DFT results

| compound | symmetry | case | method | remark | result | experimental value |
|---|---|---|---|---|---|---|
| AgInPtO4 | #74 | point defect Pb_In, 1 in 4 | r²SCAN | doubtful: the moment doesn't fit the electron count, so bands are partly filled on this k-mesh | calculated energy gap between occupied and unoccupied states 0.000 eV | - |
| ScPdNiSi3 | C2/m | - | MS-PBEl | - | DOS within ~0.4 eV of E_F 0.364 states/eV per atom | - |
| ZrTi3V6Ir2 | #160 | - | r²SCAN+SOC | - | ΔH_f -0.45 eV atom⁻¹ | - |
| MgZnGa4O8 | #160 | - | HSE06 | - | calculated width of the largest electronic gap close to E_F 4.009 eV; calculated energy gap between occupied and unoccupied states 4.009 eV | MgZnGa4O8 (alloy, Fd-3m): band gap 4.75 eV (optical absorption) |
| wurtzite mercury selenide | #186 | - | PET-OMAD-S+D3(BJ) (machine-learned potential) | - | cell volume per atom 27.9 Å³/atom | HgSe (F-43m): volume 28.15 Å³/atom (diffraction) |
| GaAl2PSb2 | #1 | point defect Se_Sb (site 2 of 4), 1 in 8 | GGA-PBEsol | doubtful | substitution energy E_sub -0.61 eV | - |
| CuSn2 | Fm-3m | (111) surface, 11.1 Å film | r²SCAN+SOC | - | surface energy σ 0.47 J/m² | - |
| Y3PdZn3Si2 | #157 | neutral point defect V_Si, 27-atom cell | r²SCAN | - | mean radial displacement of the defect's first coordination shell (positive outward) 0.018 Å; maximum atomic displacement in the host lattice 0.097 Å | - |
| Y2IrNi(110) slab | #38 | 8.4 Å film | r²SCAN | - | surface energy σ 1.27 J/m² | - |
| Ga2Sn2Bi(100) slab | #127 | 8.5 Å film | LDA | - | electron work function 4.45 eV | - |
| naquite (iron monosilicide) | - | (001) surface plane, 6.6 Å film | r²SCAN | - | highest spin magnetic moment among all atomic sites 2.555 μB | - |
| wurtzite ZnS | P63mc | Ru substituting for Zn, 1 in 18 | EV93 | doubtful: a missing or small moment may come from starting with too little spin, or none | net spin magnetization integrated over the cell 2.007 μB; highest spin magnetic moment among all atomic sites 1.355 μB | - |
| LaSn | - | (001) thin film, about 13 Å thick | HSEsol | - | electron work function 3.22 eV | - |
| Ge4SeTe2S | Cm | - | PET-MAD-S 1.6 (machine-learned potential) | - | θ_D^el 204.0 K | - |
| SiBiTe3 | #162 | - | r²SCAN+D3(BJ) | - | cell volume per atom 33.7 Å³/atom | - |
| MnGeCl4 | #12 | neutral point defect Cu_i, 36-atom cell | r²SCAN+rVV10 | - | maximum atomic displacement in the host lattice 0.441 Å | - |
| CdHg2Se2Te(110) slab | #36 | 6.6 Å film | HSE06 | doubtful: it includes the strain energy of another functional's geometry | surface energy σ 0.18 J/m² | - |
| Lu4Rh7Ge6 | #229 | neutral point defect V_Rh (6-fold site), 34-atom cell | r²SCAN+SOC | - | DOS within ~0.4 eV of E_F 0.461 states/eV per atom | - |
| 1T-titanium ditelluride | #164 | two-dimensional crystal, 3 layers | r²SCAN+rVV10 | - | DOS within ~0.2 eV of E_F 0.405 states/eV per atom | - |
| RuCoCu2(110) slab | #123 | 7.1 Å film | r²SCAN | doubtful | electron work function 4.50 eV | - |
| CaRuGa2 | #166 | - | TM | - | DOS within ~0.2 eV of E_F 0.441 states/eV per atom; Fermi-surface average of v_F 5.584 10⁵ m/s | - |
| avogadrite (potassium tetrafluoroborate) | - | (100) surface plane, 13.0 Å film | r²SCAN | - | ionisation energy 8.37 eV | - |
| Ti8C2N | #12 | - | OFR2 | doubtful: it includes the strain energy of another functional's geometry | ΔH_f -0.74 eV atom⁻¹ | - |
| In3As2Sb | Cmc21 | - | MACE-MPA-0 (machine-learned potential) | - | θ_D^el 200.0 K | - |